Calculations on the (10-10) face of MgCd<sub>2</sub>Se<sub>3</sub> (magnesium cadmium selenide) (#164) (6.8 Å film) with GGA-PBEsol yield a calculated minimum direct band gap of 1.009 eV. With r²SCAN, we obtain for NaPdO<sub>6</sub>I(11-20) (#149) (5.1 Å film) a calculated minimum direct band gap of 0.191 eV. With HSE, we obtain for the (11-20) face of LiBa<sub>2</sub>CuP<sub>2</sub> (lithium barium copper phosphide) (#187) (6.4 Å film) a calculated minimum direct band gap of 1.149 eV. With HSE, we obtain for BaAu<sub>2</sub>SiSe<sub>4</sub>(001) (#23) (8.2 Å film) a calculated minimum direct band gap of 2.553 eV. Calculations on Tl<sub>2</sub>CdGeSe<sub>4</sub> (#121) with sX-LDA yield a calculated minimum direct band gap of 1.003 eV. Experiment gives it a band gap of 1.71 eV (tetragonal). Calculations on K<sub>3</sub>OBr(100) (#127) (10.9 Å film) with HSE yield a calculated minimum direct band gap of 1.551 eV. With HSEsol, we obtain for the (110) face of La<sub>3</sub>AgO<sub>6</sub> (lanthanum silver oxide) (#10) (12.7 Å film) a calculated minimum direct band gap of 2.462 eV. Calculations on AlTiTaO<sub>6</sub> (aluminum titanium tantalum oxide) (#102) with HSE yield a calculated minimum direct band gap of 3.700 eV. With DFT-LDA, we obtain for Ga<sub>3</sub>Al<sub>2</sub>NP<sub>4</sub>(010) (#8) (3.7 Å film) a calculated minimum direct band gap of 2.269 eV. Calculations on Ag2CdP2S6 (C2/c) with HLE17 yield a calculated minimum direct band gap of 2.696 eV. Measurements on it find a band gap of 2.49 eV (298 K, diffuse reflectance). Calculations on ScSb<sub>3</sub>Se<sub>4</sub>Te<sub>2</sub> (#8) with HSE yield a calculated minimum direct band gap of 1.264 eV. With HISS, we obtain for the (010) face of AuGaS<sub>2</sub> (gold gallium sulfide) (#9) (16.8 Å film) a calculated minimum direct band gap of 2.838 eV. With HSE12s, we obtain for Ag<sub>2</sub>GeS<sub>2</sub>Se (#36) a calculated minimum direct band gap of 1.649 eV. Calculations on the (11-20) face of InGaAlAs<sub>3</sub> (indium gallium aluminum arsenide) (#156) (10.3 Å film) with HSE yield a calculated minimum direct band gap of 1.783 eV. With DFT-LDA, we obtain for AgP<sub>3</sub>O<sub>8</sub> (#12) a calculated minimum direct band gap of 3.221 eV. Calculations on a (010)-oriented slab of ScAlO<sub>3</sub> (scandium aluminum oxide) (about 8 Å thick (on the ordered crystal's own axes)) with DFT-LDA yield a calculated minimum direct band gap of 3.722 eV.